DFT results

Calculations on WS3 in #60 with rev-vdW-DF2 yield a unit-cell edge length a of 8.261 Å, a lattice constant b of 11.34 Å, a lattice constant c of 8.261 Å, a ρ_calc of 4.806 g/cm3, a mean NN distance of 2.221 Å and a shortest S–neighbor distance in the first coordination shell of 2.124 Å.
Calculations on AlAgRhTi in #119 with HSE12s yield a softest optical mode frequency at q = 0 (negative if unstable) of 102.3 cm⁻¹.
With PET-OMat-S (machine-learned potential), we obtain for TiFeAs in P-62m a C44 of 85.21 GPa, a Poisson's ratio (Voigt–Reuss–Hill average) of 0.302, a polycrystalline longitudinal elastic wave velocity vl of 5.358 km/s, a vt (polycrystal) of 2.852 km/s and a Debye temperature (elastic) of 397.2 K.
Calculations on Nb2CoLaO7Br in #123 ((001) in-plane biaxial strain of +1.5%) with HSEsol yield a largest on-site spin moment of 2.693 μ_B.
Calculations on GaMgLa in #194 with r²SCAN yield a mean atomic volume of 26.0 A^3/atom. As measured, GaMgLa (P-62m) has a volume of 25.56 Å³/atom (diffraction).
With PBEsol, we obtain for Ba2SrIrSe6 in Fm-3m a mean atomic volume of 28.8 A^3/atom.
With HSE12s, we obtain for ordered Mg0.75Hg0.25S0.75Se0.25 in #38 (at the lattice parameters of Cd3HgS3Se) a theoretical direct gap Eg,dir of 2.407 eV and a directionally averaged hole effective mass (harmonic mean) of 0.542 m0.
Calculations on PdTaNbTe6 in Cm with rVV10 yield an electronic DOS in a window of about ±0.2 eV centered on the Fermi energy of 0.296 states/eV per atom.
Calculations on Sn2Ge3C in P3m1 with r2SCAN+SOC yield a mean atomic volume of 22.4 A^3/atom.
Calculations on GeAsS3 in #12 (at the lattice parameters of SiAsS3) with B3PW91 yield a theoretical direct gap Eg,dir of 2.742 eV and a 50th-percentile optical transition energy of 5.329 eV.
With CAM-B3LYP+SOC, we obtain for Hg3SnS4 in #215 (+2% biaxial strain parallel to (001), zero out-of-plane strain) a theoretical Eg of 3.31 eV.
Calculations on Al4NiCuRh6 in #139 ((001) in-plane biaxial strain of -2.4%) with PBEsol yield a perpendicular strain ε⊥ along the (001) normal of 3.055 %.
Calculations on HfCoMnSi2 in #119 with r²SCAN yield a softest optical mode frequency at q = 0 (negative if unstable) of 115.2 cm⁻¹.
With r²SCAN, we obtain for NiCo4Ru in #156 an electronic DOS in a window of about ±0.2 eV centered on the Fermi energy of 0.896 states/eV per atom, a spin polarisation in the vicinity of the Fermi level of -37.62 % and a largest on-site spin moment of 1.939 μ_B.
With MACE-MPA-0 (machine-learned potential), we obtain for ordered Sn0.5625Si0.4375 in #156 (under 2 GPa) a mean atomic volume of 27.5 A^3/atom.
With WC, we obtain for γ''-NbNi3 in I4/mmm (-0.75% biaxial strain in the (001) plane) an electronic DOS in a window of about ±0.2 eV centered on the Fermi energy of 0.415 states/eV per atom and a mean magnitude of the group velocity on the Fermi surface of 4.037 10⁵ m/s.
With TM, we obtain for Hg3Be5S7Se in P3m1 (+2.4% biaxial strain in the (10-10) plane, other dimensions held) a theoretical direct gap Eg,dir of 0.412 eV.
With PBEsol, we obtain for GaBN2 in #156 ((0001) in-plane biaxial strain of +1%) a unit-cell edge length a of 2.902 Å, a lattice constant c of 4.769 Å, a ρ_calc of 5.182 g/cm3, a mean NN distance of 1.657 Å, a shortest N–neighbor distance in the first coordination shell of 1.505 Å and a maximum first-shell bond length around nitrogen of 1.926 Å.
Calculations on Y2MgSe4 in #42 with PET-MAD-S 1.6+D3(BJ) (machine-learned potential) (remark: doubtful: a label or description may not fit the structure that was computed) yield a mean atomic volume of 25.8 A^3/atom.
Calculations on Zn2BePbS4 in #156 (at the lattice parameters of PbBeZn2Se4) with GLLB-SC yield a theoretical Eg of 1.63 eV.
Calculations on La3YAu4Pb4 in C2/m with r2SCAN+SOC (remark: doubtful: it includes the strain energy of another functional's geometry) yield a formation energy per atom of -0.78 eV per atom.
With vdW-DF-cx, we obtain for ordered Ta0.5Nb0.5W in #47 ((001) in-plane biaxial strain of +1.5%) an electronic DOS in a window of about ±0.2 eV centered on the Fermi energy of 0.687 states/eV per atom, a mean magnitude of the group velocity on the Fermi surface of 6.761 10⁵ m/s, an E_strain of 6.807 meV per atom and an average in-plane stress (tensile positive) of 4.411 GPa.
With PET-OMat-S (machine-learned potential), we obtain for V4Ru8Ga3Si in Pmmm (-2% uniaxial strain along [010]) an E_strain of 4.521 meV per atom and a uniaxial stress σ (positive in tension) of -5.429 GPa.
Calculations on In2Au in #62 ((010) in-plane biaxial strain of +2%) with SOGGA11 (remark: doubtful) yield an electronic DOS in a window of about ±0.4 eV centered on the Fermi energy of 0.372 states/eV per atom.